DFT results

DFT (PBE) gives cubic Li₃Cu (Pm-3m) an incompressibility of 27 GPa.
In the lab, Ti (α (hcp), P63/mmc) shows a bulk modulus of 105.1 GPa. PET-OMat-S (machine-learned potential) predicts that fcc Ti has an incompressibility of 85 GPa.
MACE-MPA-0 (machine-learned potential) gives NbMoN2 (P-6m2) an incompressibility of 424 GPa.
Stillinger-Weber (force field) predicts that trigonal Zn₄S₃Te (P3m1) has an incompressibility of 107 GPa.
PET-OMat-S (machine-learned potential) predicts that monoclinic Zr₄Si₃Ge (P2/m) has an incompressibility of 103 GPa.
As measured, SrSi2 (P4332) has a bulk modulus of 50.3 GPa (SrSi2 type). DFT (PBEsol) gives SrSi2 (P4332) an incompressibility of 63 GPa.
optB88-vdW gives hexagonal InGaSe₂ (P-6m2) an incompressibility of 29 GPa.
PET-OMat-S (machine-learned potential) predicts that hexagonal VCoSi (P-62m) has an incompressibility of 194 GPa.
DFT (PBE) gives tetragonal Zn₅S₂SeTe₂ (I-4m2) an incompressibility of 55 GPa.
MACE-MPA-0+D3(BJ) (machine-learned potential) gives cubic K₈Te₃Se (Pm-3m) an incompressibility of 13 GPa.
DFT (PBE) gives trigonal CoNiSn₂ (P-3m1) an incompressibility of 112 GPa.
SevenNet-0 (machine-learned potential) predicts that hexagonal Zr₂TiC (P6₃/mmc) has an incompressibility of 105 GPa.
Experimentally, ZnO (Fm-3m) has a bulk modulus of 202.5 GPa (powder, 300 K, high-pressure X-ray diffraction). SevenNet-l3i5 (machine-learned potential) predicts that rock-salt ZnO (Fm-3m) has an incompressibility of 172 GPa.
r²SCAN+rVV10 predicts that HfPdS4 (P2/m) has an incompressibility of 39 GPa.
PET-MAD-S 1.6+D3(BJ) (machine-learned potential) predicts that HfSn4S8Se2 (P3m1) has an incompressibility of 37 GPa.
DFT (PBEsol) gives NbMo (Cmmm) an incompressibility of 235 GPa.
PET-OMAD-S (machine-learned potential) predicts that tetragonal YAl₂GaN₄ (I4/mmm) has an incompressibility of 192 GPa.
MACE-MPA-0 (machine-learned potential) gives trigonal HgCdSTe (P3m1) an incompressibility of 38 GPa.
PBE+D3(BJ) gives La3Al (Pm-3m) an incompressibility of 43 GPa.
SevenNet-0 (machine-learned potential) gives tetragonal TiWCu₂ (P4mm) (remark: doubtful: it relaxed to a cell whose proportions differ from the given one's by over 8%) an incompressibility of 193 GPa.
MACE-MPA-0+D3(BJ) (machine-learned potential) predicts that monoclinic In₂GeSnO₇ (Cm) has an incompressibility of 99 GPa.
SevenNet-l3i5 (machine-learned potential) predicts that Cd4GeSiO8 (P3m1) has an incompressibility of 94 GPa.
PET-OMat-S (machine-learned potential) predicts that Mg4Bi2BrCl (P2/m) (remark: doubtful: the cells may differ in a second way, such as a distortion that only some of them made, so their differences needn't come from the stated change) has an incompressibility of 28 GPa.
DFT (PBE) predicts that cubic In₄As₃P (P-43m) has an incompressibility of 51 GPa.
r2SCAN meta-GGA gives CsCl-type ZrRu an incompressibility of 193 GPa.
DFT-LDA predicts that rhombohedral SnGeBi₂Te₅ (R3m) has an incompressibility of 37 GPa.
PET-OMat-S (machine-learned potential) gives tetragonal Ni₂CN (P4/mmm) an incompressibility of 243 GPa.
PET-OMat-S (machine-learned potential) gives tetragonal HfZn₂Al (P4/mmm) an incompressibility of 102 GPa.
r2SCAN meta-GGA predicts that defect chalcopyrite CdIn2Se4 (I-4) has an incompressibility of 30 GPa.
PET-OMAD-S+D3(BJ) (machine-learned potential) predicts that orthorhombic GaAl₆SbAs₆ (Imm2) has an incompressibility of 69 GPa.
PET-OMat-S (machine-learned potential) predicts that orthorhombic Ag₅AuSn₂ (Amm2) has an incompressibility of 79 GPa.
In experiments on Fe (Im-3m), the bulk modulus is 173 GPa (single crystal, from single-crystal elastic constants). revPBE gives bcc Fe an incompressibility of 173 GPa.